DFT results

When NbLa3O7 (Cmcm, orthorhombic) (uniaxially strained by -3% along [100]) is calculated with PBE, the a is 10.86 Å, the unit-cell edge length b is 7.724 Å, the c is 7.906 Å, the calculated density is 6.228 g/cm^3, the average nearest-neighbour interatomic distance is 2.163 Å and the shortest La–X distance (X in the first shell) is 2.340 Å. Experiment gives NbLa3O7 (Cmcm) a = 11.167, b = 7.629, c = 7.753 Å (diffraction, on the paper's own axes).
When Mo2S3Te (Imm2) is calculated with LDA, the conduction-band effective mass is 0.62 m0.